{"formula": "ilmenite-type NbLiO3", "sg": "R-3", "xc": "PBE0", "calculated smallest direct gap [eV]": 6.377, "experiment": "NbLiO3 (R3c): smallest direct gap 4.12 eV (optical absorption)"}
{"formula": "GaNiCo8Ta2", "sg": "P3m1", "xc": "PBEsol+DMFT", "largest lasting moment of a d shell in the paramagnet [μB]": 0.655, "largest instantaneous moment of a d shell [μB]": 1.551, "mass enhancement of the quasiparticles": 1.620}
{"formula": "CaFeO2", "sg": "P4/mmm", "xc": "rMS-RPBEl", "density of states within about 0.2 eV of the Fermi level [states/eV per atom]": 0.318, "mean Fermi velocity [10⁵ m/s]": 3.601, "spin polarisation near the Fermi level [%]": -64.89, "largest spin moment on one atom [μB]": 3.242}
{"formula": "Bi2Te3", "sg": "P-3m1", "xc": "HSE06+D3", "lattice constant a [Å]": 4.364, "lattice constant c [Å]": 10.80, "density [g/cm³]": 7.464, "mean distance to the nearest neighbour [Å]": 3.082, "shortest distance from Te to its first shell of neighbours [Å]": 3.042, "longest distance from Te to its first shell of neighbours [Å]": 3.243, "experiment": "Bi2Te3 (tellurobismuthite, Bi2Te2S type, R-3m): density 7.862 g/cm³ (298 K, X-ray diffraction)"}